Calculated properties

Tl<sub>4</sub>Ca<sub>5</sub>F<sub>2</sub> [I4/mmm, no. 139] by r2SCAN+rVV10 => cell volume per atom 24.2 Å³ per atom
CuNaCO<sub>3</sub> [Pnma, no. 62] by HSE => calculated energy gap 3.18 eV
marcasite-type OsP2 [Pnnm] by HSE => calculated energy gap 1.41 eV [expt.: band gap 1.2 eV (powder, 300 K, optical reflectance)]
K<sub>3</sub>GeF<sub>7</sub> [P4/mbm, no. 127], start: r²SCAN by GW (G0W0@r2SCAN) => calculated energy gap 9.97 eV
PtNaSb [F-43m, no. 216], wavelength: 633, thickness: 10 by GGA-PBEsol => lowest plasma energy ħω_p over all polarisations 6.16 eV, principal plasma energy ratio ħω_p,mid/ħω_p,max 1, R at 633 nm 74 %, −Re(ε)/Im(ε) at a wavelength of 633 nm 1.90, L* value 80, a* (+ red, − green) 8
BaH2TeO2F4 [Pmn21] by r²SCAN => calculated minimum direct band gap 5.50 eV [expt.: optical gap 5.9 eV]
BiMgBaAs [Imm2, no. 44] by r2SCAN+rVV10 => formation enthalpy -1.01 eV atom⁻¹
BiTeO<sub>3</sub>F [P2<sub>1</sub>/c, no. 14] by r2SCAN+D4 => static dielectric constant κ 19.7
K2Ta2NiAs4 [C222] by HSE => calculated energy gap 1.02 eV
lithium chromate [Cmcm, no. 63] by r²SCAN => magnetic moment 0.00 μB per atom
In<sub>2</sub>MgLu [P4/mmm, no. 123] by GGA-PBEsol => density 7.95 g cm⁻³, total density of states (TDOS) at E<sub>F</sub> 0.30 per eV per atom
Li<sub>3</sub>H<sub>2</sub> [R-3m, no. 166] by vdW-DF-cx => density 0.72 g cm⁻³, formation energy ΔE<sub>cp</sub> relative to the most competing phases 36 meV per atom, total density of states (TDOS) at E<sub>F</sub> 0.11 per eV per atom
L12 lanthanum tristannide by r²SCAN => formation enthalpy -0.55 eV atom⁻¹ [expt.: formation enthalpy -253 kJ/mol (AuCu3 type, 298 K, calorimetry)]
Na8OF3 [R-3m] by GGA-PBE => cell volume per atom 20.9 Å³ per atom
V<sub>3</sub>ScO<sub>9</sub> [R32, no. 155] by r²SCAN => static dielectric constant κ 9.4
Li2Ag2Sn [R-3m] by r²SCAN => spectral width of the hyperbolic region 0.00 eV, chroma C* 24, L* value 85, a* (+ red, − green) -9, CIELAB yellow-blue coordinate b* 23, lowest plasma energy ħω_p over all polarisations 4.93 eV